DFT results

Al1 In1 O3 [Pm3̄m]
functional: MACE-MPA-0 (machine-learned potential)
volume: 10.4 Å³/atom

Co6 Mo1 W1 [P6̄m2], at p = 20 GPa
functional: CHGNet 0.3.0 (machine-learned potential)
volume: 10.8 Å³/atom

Zn4S3O [Cm], +1.2% biaxial strain in the (010) plane
functional: PET-OMAD-S (machine-learned potential)
volume: 17.4 Å³/atom

Ti3AlGe2 [P63/mmc]
functional: PET-MAD-S 1.6 (machine-learned potential)
volume: 17.7 Å³/atom

In1 P6 Sc2 Y3 [P3m1]
functional: PET-OMAD-S (machine-learned potential)
volume: 20.5 Å³/atom

SnGeSi4 [P3m1], +0.75% uniaxial strain along [1-100]
functional: DFT (LDA)
volume: 22.0 Å³/atom

Li2 O1 [Pn3̄m]
functional: PBEsol+SOC
volume: 11.8 Å³/atom
expt.: Li2 O1 (Fm-3m): volume = 8.23 Å³/atom (diffraction)

willemite-II Si₃N₄ [I4̄3d]
functional: PBE+D3(BJ)
volume: 9.6 Å³/atom
expt.: Si3N4 (P63/m): volume = 10.39 Å³/atom (200 K, diffraction)

Co1 In1 Ni1 [P3m1], +3% equibiaxial strain in (0001)
functional: DFT-PBEsol
volume: 13.8 Å³/atom

B12 La1 Pb1 [P4/mmm], +2% equibiaxial strain in (001)
functional: PET-MAD-S 1.6 (machine-learned potential)
volume: 10.8 Å³/atom

Ga1 Se1 Te1 Tl1 [P6̄m2], -1.5% strain applied along the [11̄00] axis
functional: PBE+D3(BJ)
volume: 29.7 Å³/atom

Ti₂InN MAX phase
functional: DFT-PBEsol
volume: 14.0 Å³/atom

Br3 O1 Pa1 [C2/m]
functional: r2SCAN+D3(BJ)
volume: 29.1 Å³/atom
expt.: volume = 27.98 Å³/atom (diffraction)

Al1 B2 N3 [Cm]
functional: DFT-PBE
volume: 9.6 Å³/atom

La2 O6 Ru1 Sc1 [Fm3̄m]
functional: MACE-MPA-0 (machine-learned potential)
volume: 13.0 Å³/atom

B1 La1 Zn2 [P6₂22]
functional: DFT-PBE
volume: 19.0 Å³/atom

Ni5Au7AgSn3 [Amm2]
functional: DFT-PBEsol
volume: 15.8 Å³/atom

Nb3HfO8 [Immm]
functional: DFT-PBEsol
volume: 11.9 Å³/atom

Hf4AlGeC2 [P-6m2]
functional: DFT (LDA)
volume: 15.6 Å³/atom

Si2GeSn [P-4m2], +0.5% biaxial strain in the (110) plane
functional: DFT-r2SCAN
volume: 24.3 Å³/atom

Cd1 Mg1 S4 Zn2 [P3m1], +1% equibiaxial strain in (0001)
functional: DFT-r2SCAN
volume: 22.0 Å³/atom

In3 N1 P1 Sb1 [P3m1]
functional: LAK
volume: 26.1 Å³/atom

As3 Ga2 In1 [Imm2], +0.5% equibiaxial strain in (010)
functional: DFT-PBE
volume: 25.9 Å³/atom

As1 B1 In1 N1 [P6̄m2], at p = 0.5 GPa
functional: r2SCAN+D4
volume: 19.2 Å³/atom